With r2SCANh, we obtain for KSb5S8 (No. 7) a V/N of 27.3 A^3/atom.
Calculations on K2PdSe10 (No. 55) with BEEF-vdW yield a V/N of 32.3 A^3/atom.
Calculations on CaF2 (No. 225) with vdW-DF2 yield an elastic stiffness constant C33 of 156 GPa, an elastic stiffness constant C44 of 30.2 GPa and an elastic stiffness constant C66 of 30.2 GPa. In experiments on it, the C44 is 33.8 GPa (fluorite, single crystal, 295.5 K, adiabatic) and the C66 is 33.8 GPa (fluorite, single crystal).
With vdW-DF-cx, we obtain for alpha-KLuW2O8 a formation energy from the elements of -2.64 eV atom⁻¹.
With HSEsol, we obtain for BaGa2Si2O8 (No. 15) a calculated lowest direct bandgap of 6.02 eV.
With r2SCANh, we obtain for L12 LuPt3 a V/N of 16.5 A^3/atom. As measured, it has a volume of 16.33 Å³/atom (diffraction).
With r2SCAN meta-GGA, we obtain for CuCrO2 (R-3m) an elastic stiffness constant C66 of 77.1 GPa.
Calculations on wurtzite CdS (No. 186) with HSEsol (remark: of the electrons alone, at long wavelengths) yield an optical refractive index of 2.28 and a birefringence of 0.0152. In the lab, CdS (P63mc) shows a refractive index of 2.5 (greenockite) and a size of the birefringence of 0.018 (single crystal, at 650 nm).
Calculations on cubic perovskite SrTiO3 with DFT (PBE) yield a formation energy from the elements of -3.14 eV atom⁻¹. When it is measured, the formation enthalpy is -3.46 eV/atom.
With HSE06 hybrid DFT, we obtain for CrF2 (No. 14) an a-axis lattice constant of 3.595 Å, a unit-cell edge length b of 4.727 Å, a c-axis length of 5.536 Å and an angle β between lattice vectors a and c of 121.41 deg. As measured, it has a = 3.513, b = 4.713, c = 5.565 Å (293 K, powder XRD, on the paper's own axes).
Calculations on D024 HfPd3 (No. 194) with DFT (PBEsol) yield a formation energy from the elements of -0.90 eV atom⁻¹. In experiments on it, the formation enthalpy is -354 kJ/mol, or -0.9172 eV/atom (powder, direct synthesis calorimetry).
Calculations on cubic BaSnO3 (No. 221) with optB86b-vdW yield an a-axis lattice constant of 4.143 Å. In experiments on BaSnO3 (Pm-3m), a = 4.11 Å (cubic).
Calculations on γ′-Ni3Al with rVV10 yield a V/N of 11.5 A^3/atom.
Calculations on Na3WO4Cl (No. 129) (using the r²SCAN-relaxed structure) with an optimally tuned hybrid with spin-orbit coupling yield a calculated lowest direct bandgap of 7.88 eV.
With r2SCAN0, we obtain for orthorhombic LaFeO3 (No. 62) a calculated lowest direct bandgap of 5.11 eV.
Calculations on PrRu4P12 (No. 204) with revPBE (remark: 4f moments left out) yield a total magnetic moment per atom of 0.00 Bohr magnetons per atom.
Calculations on Li2WO3(TeO3) (No. 14) (using the r²SCAN-relaxed structure) with G0W0 from r2SCAN, plus r2SCAN's shift by spin-orbit coupling yield a calculated lowest direct bandgap of 5.69 eV.
With r2SCAN+U, with HSE06's ε∞, we obtain for ErFeO3 orthoferrite a static dielectric constant κ of 23.5.
Calculations on dolerophanite (Cu2O(SO4)) with revPBE+D3 yield a local spin moment on Cu of 0.52 Bohr magnetons. In the lab, it shows an ordered moment of 0.86 μB (monoclinic dolerophanite, for Cu, 1.5 K, neutron powder diffraction).
Calculations on Mg2Si (Fm-3m) with r2SCANh yield a formation energy from the elements of -0.21 eV atom⁻¹. Experiment gives it a formation enthalpy of -67 kJ/mol, or -0.23 eV/atom.
Calculations on hcp Hf with RPBE yield a bulk modulus B0 of 102 GPa. In the lab, it shows a bulk modulus of 108.9 GPa (298 K).
Calculations on Zr2SnC MAX phase with HSE06+D3 yield an a-axis lattice constant of 3.297 Å and a c-axis length of 14.530 Å. Measurements on it find a = 3.35, c = 14.57 Å (MAX phase).
Calculations on sulvanite Cu3VS4 with r2SCAN+D4 (remark: without LO-TO splitting) yield a highest-frequency Γ mode without LO–TO splitting of 452 1/cm.
With RPBE, we obtain for Zn3P2S8 (No. 118) a formation energy from the elements of -0.42 eV atom⁻¹.